Computed values

Fe₅B₂ (C2/c); r2SCAN+rVV10; maximum atomic magnetic moment μ_max 2.54 Bohr magnetons; net magnetization 1.98 T; modulus of the electron spin polarization P(EF) 33 %; energy change from FM to the most stable non-FM ordering 159 meV per magnetic atom
BaCu3O4 (Cmmm); r2SCAN+U; maximum atomic magnetic moment μ_max 0.62 Bohr magnetons; net magnetization 0.00 T
Magnéli phase V5O9 (P-1); r2SCAN+rVV10; maximum atomic magnetic moment μ_max 1.28 Bohr magnetons; net magnetization 0.59 T; energy change from FM to the most stable non-FM ordering 18 meV per magnetic atom
OsLa₆O₁₂ (R-3); r2SCAN meta-GGA (remark: the magnetic order is undecided); maximum atomic magnetic moment μ_max 0.90 Bohr magnetons; net magnetization 0.08 T; energy change from FM to the most stable non-FM ordering 0.0 meV per magnetic atom
Ba2CuO3 (Immm); r2SCAN+rVV10; maximum atomic magnetic moment μ_max 0.41 Bohr magnetons; net magnetization 0.00 T; energy change from FM to the most stable non-FM ordering -50 meV per magnetic atom
orthorhombic CoMnSi; r2SCAN meta-GGA; maximum atomic magnetic moment μ_max 3.37 Bohr magnetons; net magnetization 1.28 T; modulus of the electron spin polarization P(EF) 5 %; energy change from FM to the most stable non-FM ordering 78 meV per magnetic atom; vs observed: ordered moment = 2.2 μB (powder, for Mn, neutron diffraction)
In₃Sc₇ (Cmmm); r2SCAN meta-GGA; maximum atomic magnetic moment μ_max 0.53 Bohr magnetons; net magnetization 0.00 T; modulus of the electron spin polarization P(EF) 0.00 %; energy change from FM to the most stable non-FM ordering -10 meV per magnetic atom
Sc₅SiTe₄ (I4/m); r2SCAN+rVV10 (remark: the magnetic order is undecided); maximum atomic magnetic moment μ_max 0.10 Bohr magnetons; net magnetization 0.03 T; modulus of the electron spin polarization P(EF) 6 %; energy change from FM to the most stable non-FM ordering 3 meV per magnetic atom
Ta₂AlO₆ (P4₂/mnm); r2SCANh; maximum atomic magnetic moment μ_max 0.19 Bohr magnetons; net magnetization 0.00 T; energy change from FM to the most stable non-FM ordering -8 meV per magnetic atom
TaBaO₃ (Pm-3m); r2SCANh; maximum atomic magnetic moment μ_max 0.13 Bohr magnetons; net magnetization 0.06 T
PrThCo4 (Pmmm); r2SCAN meta-GGA (remark: 4f moments left out); maximum atomic magnetic moment μ_max 1.73 Bohr magnetons; net magnetization 0.00 T; modulus of the electron spin polarization P(EF) 0.00 %; energy change from FM to the most stable non-FM ordering -34 meV per magnetic atom
CoFeNdSi₂ (I-4m2); r2SCAN meta-GGA (remark: 4f moments left out); maximum atomic magnetic moment μ_max 1.21 Bohr magnetons; net magnetization 0.04 T; modulus of the electron spin polarization P(EF) 18 %; energy change from FM to the most stable non-FM ordering -98 meV per magnetic atom
ScCrB₂O₆ (R-3); r2SCAN meta-GGA (remark: the magnetic order is undecided); maximum atomic magnetic moment μ_max 2.46 Bohr magnetons; net magnetization 0.37 T; energy change from FM to the most stable non-FM ordering 0.0 meV per magnetic atom
ZnNi₅Fe₄ (P4/mmm); r2SCAN meta-GGA (remark: the magnetic order is undecided); maximum atomic magnetic moment μ_max 2.99 Bohr magnetons; net magnetization 1.49 T; modulus of the electron spin polarization P(EF) 50 %; energy change from FM to the most stable non-FM ordering 2 meV per magnetic atom
Ba3Sc2Cr2As2O5 (I4/mmm); r2SCAN meta-GGA; maximum atomic magnetic moment μ_max 3.19 Bohr magnetons; net magnetization 0.00 T; modulus of the electron spin polarization P(EF) 0.00 %; energy change from FM to the most stable non-FM ordering -82 meV per magnetic atom
orthorhombic Ni₃As₂O₈; r2SCAN+U (remark: the magnetic order is undecided); maximum atomic magnetic moment μ_max 1.71 Bohr magnetons; net magnetization 0.17 T; energy change from FM to the most stable non-FM ordering -4 meV per magnetic atom
MoCrLaCaO₆ (Pc); r2SCAN meta-GGA; maximum atomic magnetic moment μ_max 2.25 Bohr magnetons; net magnetization 0.10 T; energy change from FM to the most stable non-FM ordering -93 meV per magnetic atom
Cr₄GaCuTe₈ (F-43m); r2SCAN meta-GGA (remark: the magnetic order is undecided); maximum atomic magnetic moment μ_max 3.14 Bohr magnetons; net magnetization 0.38 T; modulus of the electron spin polarization P(EF) 34 %; energy change from FM to the most stable non-FM ordering 2 meV per magnetic atom
USe₂Br₂ (P-1); r2SCAN+rVV10; maximum atomic magnetic moment μ_max 2.03 Bohr magnetons; net magnetization 0.00 T; energy change from FM to the most stable non-FM ordering -2 meV per magnetic atom
GdRuSn (P4/nmm); r2SCAN meta-GGA; maximum atomic magnetic moment μ_max 7.14 Bohr magnetons; net magnetization 0.00 T; modulus of the electron spin polarization P(EF) 0.00 %; energy change from FM to the most stable non-FM ordering -5 meV per magnetic atom
VMn₂O₅ (Pnma); r2SCAN+U; maximum atomic magnetic moment μ_max 4.17 Bohr magnetons; net magnetization 0.47 T; energy change from FM to the most stable non-FM ordering -6.4 meV per magnetic atom
Gd5Ni2Sb (I4/mcm); r2SCAN+rVV10; maximum atomic magnetic moment μ_max 7.38 Bohr magnetons; net magnetization 2.31 T; modulus of the electron spin polarization P(EF) 43 %; energy change from FM to the most stable non-FM ordering 15 meV per magnetic atom
2H-NbSe₂; r2SCAN meta-GGA (remark: the magnetic order is undecided); maximum atomic magnetic moment μ_max 0.56 Bohr magnetons; net magnetization 0.15 T; modulus of the electron spin polarization P(EF) 64 %; energy change from FM to the most stable non-FM ordering 1 meV per magnetic atom
Fe₈Si (I4/mmm); r2SCAN meta-GGA; maximum atomic magnetic moment μ_max 2.74 Bohr magnetons; net magnetization 2.28 T; modulus of the electron spin polarization P(EF) 38 %; energy change from FM to the most stable non-FM ordering 216 meV per magnetic atom